Calculated properties

DFT-r2SCAN run on NaFeO₂ (R32, No. 155) finished: heat of formation = -1.7 eV/atom; vs measured: NaFeO2 (orthorhombic, Pna21): formation enthalpy -698.3 kJ/mol (298 K)
DFT-r2SCAN run on Gd2GeO5 (P21/c) finished: incompressibility = 114 GPa
DFT-r2SCAN run on Ga₆Se (P2₁/c, No. 14) finished: mean atomic volume = 21 A^3/atom
r2SCAN+U run on Co3O4 (Fd-3m) finished: incompressibility = 220 GPa; vs measured: bulk modulus 190.5 GPa (polycrystal, 295 K, resonant ultrasound spectroscopy)
HSEsol run on Ag₃VO₄ (Pnma, No. 62) finished: mean atomic volume = 15 A^3/atom; vs measured: Ag3VO4 (C2/c): volume 14.58 Å³/atom (100 K, diffraction)
DFT-r2SCAN run on CuIr₃O₈ (Immm, No. 71) (remark: the magnetic order is undecided) finished: magnetic moment = 0.2 Bohr magnetons per atom
DFT-HSE06 run on VSBr (P2₁/m, No. 11) finished: calculated E_gap = 1.3 eV
r2SCAN+rVV10 run on PtSc₂S₄ (P1̄, No. 2) finished: magnetic moment = 0.0 Bohr magnetons per atom
DFT-r2SCAN run on Ni₄BiAs₃ (Cmcm, No. 63) finished: shear elastic modulus = 45 GPa, elastic modulus = 120 GPa
r2SCAN+U run on AlV₂O₄ (I4₁md, No. 109) finished: mean atomic volume = 10 A^3/atom; vs measured: AlV2O4 (Fd-3m): volume 9.82 Å³/atom (diffraction)
r2SCAN+U run on post-spinel LiMn₂O₄ finished: mean atomic volume = 10 A^3/atom; vs measured: LiMn2O4 (Fd-3m): volume 9.99 Å³/atom (diffraction)
DFT-r2SCAN run on MoRh₂Cu (P2/m, No. 10) finished: calculated E_gap = 0.0 eV
DFT-r2SCAN run on Ir₂PdGe (P2₁/m, No. 11) finished: heat of formation = -0.2 eV/atom
r2SCAN+rVV10 run on WSe₅ (P3̄, No. 147) finished: calculated E_g (direct) = 0.75 eV
DFT-r2SCAN run on Ge₂ClF₃ (P2₁3, No. 198), (100) face finished: surface energy γ = 0.1 J/m^2
r2SCAN+rVV10 run on LiMo4Co5Ge5 (I-4), (110) surface, no spin finished: WF = 4.3 eV
r2SCAN+rVV10 run on BeNiHfS₄ (R3̄m, No. 166) finished: calculated E_gap = 0.0 eV
DFT-r2SCAN run on Ca₂SiO₄ (Fd3̄m, No. 227) finished: shear elastic modulus = 81 GPa, elastic modulus = 205 GPa; vs measured: Ca2SiO4 (phase not stated): Young's modulus 140 GPa
DFT-HSE06 run on RhBO3 (R-3c) finished: calculated E_gap = 3.2 eV
r2SCAN+rVV10 run on Co₂BPSe₆ (P2₁/c, No. 14) finished: mean atomic volume = 19 A^3/atom
DFT-r2SCAN run on Y₄B (Pmma, No. 51) (remark: the magnetic order is undecided) finished: magnetic moment = 0.5 Bohr magnetons per atom
DFT-r2SCAN run on Zr3O (P63/mcm), (10-10) surface finished: surface energy γ = 2.0 J/m^2
r2SCAN+rVV10 run on Tm₂GeTe₄ (Pnma, No. 62) (remark: 4f moments left out) finished: magnetic moment = 0.0 Bohr magnetons per atom
r2SCAN+U run on Sr₂YCoO₅ (P4/mmm, No. 123) (remark: the magnetic order is undecided) finished: highest magnetic moment on any atom = 2.07 Bohr magnetons, μ_0M_s = 0.00 T, Fermi-level spin polarization magnitude = 0.00 %, magnetic energy difference ΔE = E_other − E_FM (lowest-energy other order) = -1 meV per magnetic atom
DFT-r2SCAN run on Ca2Sc2O5 (Pbam) finished: density = 3.71 g/cm³, ΔE vs. competing phases = 36 meV atom⁻¹, cohesive energy per atom = 6.49 eV/atom
PET-MAD, harmonic, on a structure that the potential relaxed and DFT didn't run on NbCuSiSb (Cmcm, No. 63) finished: lowest zone-center optical phonon frequency (MLIP, imaginary shown as negative) = 12 cm⁻¹, highest Γ-point phonon frequency without LO-TO splitting (machine-learning potential) = 341 cm⁻¹, lowest phonon frequency at cell-doubling wavevectors from a machine-learning potential (negative if imaginary) = 6 cm⁻¹, most negative phonon frequency (MLIP, 0 if no imaginary modes) = 0 cm⁻¹, phonon ω_max (MLIP) = 366 cm⁻¹, average vibrational frequency calculated with a machine-learned force field = 197 cm⁻¹
r2SCAN+U run on BaCuFeO₃ (I4mm, No. 107) finished: magnetic moment = 0.0 Bohr magnetons per atom
r2SCAN+rVV10 run on K₃SrF₅ (Cmc2₁, No. 36) finished: magnetic moment = 0.0 Bohr magnetons per atom
r2SCAN+rVV10 run on BiVSiO6 (Pc) finished: mean atomic volume = 13 A^3/atom
DFT-r2SCAN run on Ni3Pt4 (Immm) finished: heat of formation = -0.1 eV/atom
DFT-r2SCAN run on Sr₂MnGeO₆ (Fm3̄m, No. 225) finished: magnetic moment = 0.0 Bohr magnetons per atom
DFT-r2SCAN run on CuAl₂S₄ (Fd3̄m, No. 227) (remark: the magnetic order is undecided) finished: highest magnetic moment on any atom = 0.15 Bohr magnetons, μ_0M_s = 0.00 T, Fermi-level spin polarization magnitude = 0.00 %, magnetic energy difference ΔE = E_other − E_FM (lowest-energy other order) = -1 meV per magnetic atom